Computed values

tetragonal Ni$_{2}$CoMo$_{2}$ [I4mm], with the lattice vectors of Fe$_{2}$CoNi$_{2}$ / GGA-PBEsol / net magnetization 0.31 μB/atom
cubic aluminum nitride [F$\bar{4}$3m], under biaxial strain of +2% in the (111) plane / GGA-PBEsol (remark: without LO-TO splitting) / highest Γ-point phonon frequency 636 cm-1; vs experimental value: AlN (F-43m): highest zone-centre phonon 646 cm⁻¹ (film, infrared spectroscopic ellipsometry)
beta-NaFeO2-type magnesium silicon nitride, biaxially strained by +2% in the (010) plane, cell otherwise fixed / GGA-PBEsol / m$_{h}$* (harmonic average over directions) 1.434 m_0 / strain energy E$_{s}$ 10.07 meV atom⁻¹ / avg. in-plane stress (+ = tension) 7.316 GPa
monoclinic cadmium metastannate [C2/m], under biaxial strain of -2.4% in the (100) plane / GGA-PBEsol / volume per atom 13.3 Å³/atom
orthorhombic ReThB$_{4}$ [Cmmm] / r²SCAN / first-shell Re bond distance (max.) 2.719 angstrom
B2 ZnY [Pm$\bar{3}$m], under biaxial strain of +2% in the (111) plane / PET-MAD-S 1.6 (machine-learned potential) (remark: without LO-TO splitting) / highest Γ-point phonon frequency 150 cm-1
rhombohedral Mg$_{2}$GeSiO$_{6}$ [R3] / MACE-MPA-0 (machine-learned potential) / elastic constant C$_{44}$ 85.19 GPa / Poisson's ratio (Hill) 0.250 / polycrystalline longitudinal sound velocity 8.613 km/s / S-wave velocity of the polycrystalline material 4.975 km/s / Debye temperature from elastic constants 775.1 K
A15 niobium-tin [Pm$\bar{3}$n] / GGA-PBEsol (remark: doubtful: the average over energy may be far from the value at the Fermi level itself, and can even change the other way) / DOS within ~0.2 eV of E$_{F}$ 1.447 states/eV per atom